Simulation summary

Formula, Symmetry, Case, Theory, Remark, Result, lab value
orthorhombic Cu3Au4Ni, No. 47, -, PBEsol+DMFT, -, theoretical band gap Eg 0.00 eV, -
orthorhombic Ni3CoFe3Mn, No. 44, -, DFT (PBEsol), -, theoretical density 8.922 g/cm3; ⟨dNN⟩ 2.454 Å; cell length a 3.487 Å; b-axis length 3.499 Å; length of lattice vector c 13.96 Å; average distance from the Co site to its 12 nearest neighbors 2.460 Å, -
tetragonal GaCo4Hf3, No. 123, -, PET-OMat-S (machine-learned potential), -, E_f -0.39 eV/atom, -
cubic SnIrCoMg, No. 216, +1.5% biaxial strain in the (110) plane, vdW-DF-cx, -, electronic density of states near the Fermi level (within about 0.2 eV) 0.513 states/eV per atom; average Fermi velocity 3.559 10⁵ m/s; spin polarization near EF 32.15 %; maximum site-projected spin moment 0.289 Bohr magnetons, -
trigonal K5RbP2, No. 156, -, DFT (PBEsol), -, E_f -0.22 eV/atom, -
orthorhombic NaCs3Se4, No. 71, -, AM05, -, electron effective mass m* 0.40 m₀, -
monoclinic NiPdTa2Si4, No. 6, -, HSE06 hybrid DFT, -, electronic density of states near the Fermi level (within about 0.2 eV) 0.268 states/eV per atom, -
monoclinic Ge2Zn2S3Te, No. 8, -, r2SCAN meta-GGA, -, theoretical lowest direct bandgap 0.809 eV, -
monoclinic RaN2, No. 15, -, HSE06 hybrid DFT, -, electronic density of states near the Fermi level (within about 0.2 eV) 0.332 states/eV per atom, -
monoclinic Au5Mn2, No. 12, spins alternating (010) planes, r2SCAN meta-GGA, -, total magnetic moment per atom 0.00 μ_B/atom, -
hexagonal Ga3RuSc3Ge2, No. 189, -, OFR2, -, theoretical band gap Eg 0.00 eV, -
tetragonal cesium lead bromide, -, -2% uniaxial strain along [100], HSE06 hybrid DFT, -, "theoretical lowest direct bandgap 2.497 eV; elastic strain energy 0.722 meV atom⁻¹; σ (uniaxial, tension positive) -0.265 GPa", -
cubic Al7Ti, No. 225, -, r2SCAN meta-GGA, -, E_f -0.15 eV/atom, -
TiNb3S8, P-3m1, -, rev-vdW-DF2, -, R at 589 nm 32.36 %; n at 589 nm 1.941; extinction coefficient k at 589 nm 1.682; n at 193 nm 1.528; extinction coefficient k at 193 nm 1.977, -
monoclinic sulfur (S), No. 15, -, rev-vdW-DF2, -, harmonic average of the effective mass of holes over crystal directions 1.902 m₀, -
monoclinic Sc2OIBr, No. 12, on the lattice of Y2OIBr, HSE06+D3(BJ), -, theoretical band gap Eg 0.40 eV, -
orthorhombic lithium hydrosulfide (LiHS), No. 26, -, DFT (PBEsol), -, theoretical band gap Eg 3.31 eV, -
tetragonal MgSr4O5, No. 139, -, DFT (PBEsol), -, volume 15.7 A^3/atom, -
hexagonal Fe2LaSi, No. 194, -, r2SCAN meta-GGA, -, volume 18.8 A^3/atom, -
monoclinic TaZr7Si8, No. 8, -, PET-OMAD-S (machine-learned potential), -, shear modulus (VRH average) 91.90 GPa; polycrystalline Young's modulus (Hill) 226.7 GPa; Voigt-Reuss-Hill Poisson ratio ν_VRH 0.233; polycrystalline P-wave velocity 6.427 km s⁻¹; transverse wave speed cT in a polycrystalline solid 3.791 km s⁻¹; Debye temperature ΘD from the average sound velocity 486.9 K, -
orthorhombic Ru2SrBaO6, No. 44, +0.75% uniaxial strain along [001], MS-PBEl, -, total magnetic moment per atom 0.40 μ_B/atom, -
CuFeBi, P4/nmm, -0.8% uniaxial strain along [001], DFT-LDA, -, volume 16.1 A^3/atom, -
Fe7Pb, I4/mmm, -, PBEsol+DMFT, -, largest long-lived d-shell local moment in the paramagnetic state 2.379 Bohr magnetons; max. d-shell μ_inst 2.624 Bohr magnetons, -
orthorhombic HgCd3Te4, No. 42, -, HSE06 hybrid DFT, -, cell length a 9.279 Å; b-axis length 9.278 Å; length of lattice vector c 13.14 Å; theoretical density 6.155 g/cm3; ⟨dNN⟩ 2.842 Å; minimum first-shell coordination distance d_min of Cd 2.841 Å, -
trigonal ZnPt2Si2, No. 164, at 8 GPa, r2SCAN meta-GGA, -, volume 14.9 A^3/atom, -
orthorhombic AlV5C2, No. 71, -, HSE06 hybrid DFT, -, volume 11.2 A^3/atom, -
rhombohedral La3Se4, No. 166, -, rVV10, -, volume 32.1 A^3/atom, La3Se4 (I-43d): volume = 26.56 Å³/atom (diffraction)
orthorhombic Pt6HfY, No. 65, Cmmm order, BEEF-vdW, doubtful: it includes the strain energy of another functional's geometry, energy difference ΔE with respect to the P4/mmm ordered configuration 6.050 meV atom⁻¹, -
rhombohedral FeRuMg2O6, No. 146, R3 order with 77% unlike pairs, DFT (PBEsol), doubtful, volume 10.1 A^3/atom, -
Fe3PdNi12, P4/mmm, -, HSE06 hybrid DFT, -, electronic density of states near the Fermi level (within about 0.4 eV) 0.275 states/eV per atom; spin polarization near EF -38.26 %; maximum site-projected spin moment 3.534 Bohr magnetons, -
monoclinic NiPt4Co2Ru, No. 10, -, PET-OMat-S (machine-learned potential), -, E_f -0.04 eV/atom, -
Sc3RuGa2Zn3, P-62m, -, r2SCAN meta-GGA, -, E_f -0.48 eV/atom, -